When AlGaPSb (Pmm2) is calculated with GGA-PBE, the aggregate shear-wave velocity VS is 3.036 km/s and the elastic-constant Debye temperature TD is 341.0 K.
When GeSi7 (Pmm2) is calculated with PET-OMat-S (machine-learned potential), the volume per atom is 21 Å^3/atom.
When In3Sc2YN6 (I4mm) is calculated with LDA, the calculated bandgap is 0.4 eV.
When Al8P3As5 (Amm2) is calculated with PET-OMat-S (machine-learned potential), the compression modulus is 72 GPa.
We ran EAM (force field) on Ag (Fm-3m) and found that its compression modulus is 104 GPa. In experiments on it, the bulk modulus is 105 GPa (adiabatic).
When CrGeO4 (Cmmm) is calculated with GGA-PBE, the calculated bandgap is 0.0 eV.
We ran r²SCAN on Mg2SSe (Ima2) and found that its volume per atom is 24 Å^3/atom.
We ran LDA on a sheet of Ge2PBr (+1% biaxial strain in its plane) (remark: without LO-TO splitting) and found that its maximum zone-center phonon frequency (no LO-TO splitting) is 376 cm-1.
When Bi2Ba2O5 (P21/c) is calculated with GGA-PBE, the volume per atom is 20 Å^3/atom.
When NiCo2FeB4 (Pm) is calculated with GGA-PBEsol (remark: doubtful), the DOS near EF (about ±0.2 eV) is 0.220 states/eV per atom.
When MnTiO3 (R3c) (-2.25% biaxial strain in the (0001) plane, other dimensions held) is calculated with r²SCAN, the net magnetic moment μ is 0.0 Bohr magnetons per atom.
We ran GGA-PBEsol on AlBaAsO3F2 (P-62c) and found that its E_form is -2.5 eV atom⁻¹.
We ran MACE-MPA-0 (machine-learned potential) on Ba2FeNbO6 (P4/mmm) (remark: not the ground state) and found that its G_VRH is 77.56 GPa, its Hill-averaged Young's modulus is 196.0 GPa, its C11 is 257.1 GPa, its C12 is 92.03 GPa, its C13 is 92.94 GPa and its C33 is 187.1 GPa.
When a 2D slab of SnZr3S8 is calculated with GGA-PBE, the mean nearest-neighbor separation is 2.582 angstrom, the thickness between the outermost atoms is 2.929 angstrom, the unit-cell parameter a is 7.401 angstrom and the avg. NN distance at the Sn site (6 neighbors) is 2.599 angstrom.
When BiTh2N2 (I4/mmm) (at 4 gigapascals) is calculated with PET-OMat-S (machine-learned potential), the volume per atom is 22 Å^3/atom. Experiment gives BiTh2N2 (I4/mmm) at ambient pressure a volume of 22.62 Å³/atom (diffraction).
We ran GGA-PBE on CdCuPb2O4 (P4/mmm) (at 3 gigapascals) and found that its volume per atom is 16 Å^3/atom.
We ran r²SCAN on Ti4Mn2O9F2 (C2/m) and found that its net magnetic moment μ is 0.0 Bohr magnetons per atom.
When MnCdPI (P3m1) (on the lattice of MnNiPI) is calculated with GGA-PBEsol, the DOS near EF (about ±0.2 eV) is 0.608 states/eV per atom, the Fermi-surface average of vF is 3.027 10⁵ m/s, the spin polarization around the Fermi energy is -12.97 % and the maximum spin magnetic moment on a single atom is 2.796 μB.
When V2LaKO7 (P4/mmm) is calculated with r²SCAN, the calculated band gap on the k-point mesh, which may exceed the true gap (0 if below 0.1 eV) is 0.49 eV.
When SnSb (P4/mmm) ([110] axis strained uniaxially by +0.75%) is calculated with PBE+D3(BJ), the volume per atom is 28 Å^3/atom. When unstrained SnSb (Fm-3m) is measured, the volume is 28.79 Å³/atom (diffraction).
When ScLuO3 (P3m1) is calculated with GGA-PBEsol, the E_form is -3.5 eV atom⁻¹.
We ran GGA-PBEsol on SrCaTiMnO6 (Pmmm) (+1.5% biaxial strain in the (001) plane, other dimensions held) and found that its net magnetic moment μ is 0.3 Bohr magnetons per atom.
We ran SevenNet-l3i5 (machine-learned potential) on SnCu2O4 (Fd-3m) (remark: without LO-TO splitting) and found that its maximum zone-center phonon frequency (no LO-TO splitting) is 541 cm-1.
When MnCr3As4 (P2/m) is calculated with MACE-MPA-0 (machine-learned potential), the E_form is -0.2 eV atom⁻¹.
We ran GGA-PBE on TaTiPb2O6 (I4/m) and found that its DOS near EF (about ±0.2 eV) is 0.319 states/eV per atom.
We ran GGA-PBE on TiNiSi-type SnPtLa and found that its DOS near EF (about ±0.4 eV) is 0.617 states/eV per atom.
We ran HSEsol on CuNa2CsTe2 (P4mm) and found that its calculated lowest direct band-gap energy E_dir is 1.337 eV.
We ran PET-OMAD-S (machine-learned potential) on Hf3Al4C6 (R-3m) (-1.5% (0001) biaxial strain) and found that its E_strained − E_unstrained is 7.866 meV/atom and its average in-plane stress (tensile positive) is -7.291 GPa.
We ran r²SCAN on NbMgPBr (Pmm2) (remark: doubtful: it includes the strain energy of another functional's geometry) and found that its E_form is -0.3 eV atom⁻¹.
We ran GFN1-xTB (tight binding) on AlGa5P6 (P3m1) ([1-100] axis strained uniaxially by +1%) and found that its volume per atom is 22 Å^3/atom.
When TiZrPb2O6 (Pmm2) ([100] axis strained uniaxially by +0.75%) is calculated with GGA-PBEsol (remark: doubtful), the hole effective mass (harmonic mean over directions) is 0.518 m0.
We ran PET-OMAD-S (machine-learned potential) on CdBe2LiGe (P4/nmm) and found that its C11 is 64.62 GPa, its C12 is 71.78 GPa, its C13 is 40.19 GPa, its C33 is 127.1 GPa and its C44 is 19.13 GPa.